Sr2Pd2In (#15) by r2SCAN -> volume 25.7 Å³ per atom [experimental value: volume = 25.54 Å³/atom (diffraction)]
Cu2AlGaO4 (#164) by PBE -> volume 10.8 Å³ per atom
CrWVO6 (#113), (001)-plane biaxial strain: -1.2% by MACE-MPA-0 (machine-learned potential) -> volume 11.0 Å³ per atom
HfZrN2 (#123), (100)-plane biaxial strain: +3% by PBEsol -> volume 12.0 Å³ per atom
Cu2FeSn (Amm2), at 2 GPa by PBE -> volume 14.1 Å³ per atom
Ni7Al2Si2 (#187) by PET-OMat-S (machine-learned potential) -> volume 11.8 Å³ per atom
WMoN2 (#25), -2% axial strain in the [100] direction by PBEsol -> volume 9.9 Å³ per atom
HfTa2C3 (#63) by PET-MAD-S 1.6 (machine-learned potential) -> volume 11.5 Å³ per atom